First-principles data

[HSE06] orthorhombic ordered Ba0.5Sr0.5Al2O4 (Imm2, #44), substitutional H impurity at the O site (site 2 of 3), with 6.25% hydrogen: calculated maximum gap around the Fermi energy = 3.546 eV, calculated occupied-unoccupied gap = 1.672 eV, total spin magnetic moment of the cell = 1 Bohr magnetons, maximum local spin moment = 0.119 Bohr magnetons
[r²SCAN+D3(BJ)-ATM] CaCuF5 (C2/c), Y substituting for Ca, 1 in 4 (remark: not the ground state): calculated maximum gap around the Fermi energy = 4.690 eV, calculated occupied-unoccupied gap = 0.000 eV
[DD-PBE0] Ga6P3As2Sb (Pmm2): calculated maximum gap around the Fermi energy = 0.948 eV, calculated occupied-unoccupied gap = 0.948 eV
[LMBJ] CaWO4 (C2/c): calculated maximum gap around the Fermi energy = 5.346 eV, calculated occupied-unoccupied gap = 5.346 eV
[HISS] tavorite LiFeSO4F (P-1) (remark: doubtful): calculated maximum gap around the Fermi energy = 5.814 eV
[LDA] monoclinic ordered Sc0.625In0.25Ga0.125N (Cm, #8), neutral vacant N site (site 6 of 8), 32-atom simulation cell: calculated maximum gap around the Fermi energy = 0.610 eV, calculated occupied-unoccupied gap = 0.000 eV
[HSE06] monoclinic Ag2CO3, substitutional As impurity at the C site, with 25% arsenic: calculated maximum gap around the Fermi energy = 1.022 eV, calculated occupied-unoccupied gap = 0.000 eV; vs lab value: undoped Ag2CO3 (monoclinic, P21/m): band gap 2.5 eV
[PBE0] Ba2MgGe2O7 (P-421m), In substituting for Ge, 1 in 4: calculated maximum gap around the Fermi energy = 2.836 eV, total spin magnetic moment of the cell = 1 Bohr magnetons, maximum local spin moment = 0.834 Bohr magnetons
[r²SCAN+D3(BJ)-ATM+SOC] hexagonal GaTe (P6_3/mmc, #194): calculated maximum gap around the Fermi energy = 0.462 eV, calculated occupied-unoccupied gap = 0.462 eV; vs lab value: GaTe (P63/mmc): smallest direct gap 1.45 eV (film, optical transmission)
[LC-ωPBE] Si, Nb substitutional, substituted fraction x = 1/32: calculated maximum gap around the Fermi energy = 0.788 eV, calculated occupied-unoccupied gap = 0.000 eV, total spin magnetic moment of the cell = 1 Bohr magnetons, maximum local spin moment = 0.676 Bohr magnetons; vs lab value: undoped Si (adamantine, Fd-3m): band gap 1.12 eV (300 K)
[PBE0] double perovskite La2NiRuO6, substitutional Sb impurity at the Ni site, substituted fraction x = 1/4: calculated maximum gap around the Fermi energy = 1.053 eV, total spin magnetic moment of the cell = 11 Bohr magnetons, maximum local spin moment = 1.738 Bohr magnetons
[HSE06] tetragonal Al1 Ba1 Ga1 S4 (P4/nbm, #125), neutral Ga antisite on the Al site, 28-atom simulation cell: calculated maximum gap around the Fermi energy = 3.799 eV, calculated occupied-unoccupied gap = 3.799 eV
[HSE06] CsCl-type CsAu: calculated maximum gap around the Fermi energy = 1.160 eV, calculated occupied-unoccupied gap = 1.160 eV; vs lab value: optical gap 2.6 eV (optical absorption)
[r2SCAN] CdHgS2 (I-42d), Ga substituting for Cd, 1 in 8: calculated maximum gap around the Fermi energy = 0.601 eV, calculated occupied-unoccupied gap = 0.000 eV
[B3PW91] LiNbO3-type MgTiO3 (R3c), V substituting for Ti, 1 in 8 (remark: doubtful): calculated maximum gap around the Fermi energy = 2.699 eV; vs lab value: undoped MgTiO3 (R-3): band gap 3.7 eV (298 K)
[DD-RSH-CAM] orthorhombic Ba1 Se3 (Cmcm, #63), substitutional P impurity at the Se site (5-fold site), substituted fraction x = 1/24: calculated maximum gap around the Fermi energy = 1.415 eV, calculated occupied-unoccupied gap = 1.415 eV, total spin magnetic moment of the cell = 1 Bohr magnetons, maximum local spin moment = 0.331 Bohr magnetons; vs lab value: undoped Ba1 Se3 (P-421m): band gap 1.6 eV (powder, optical absorption edge)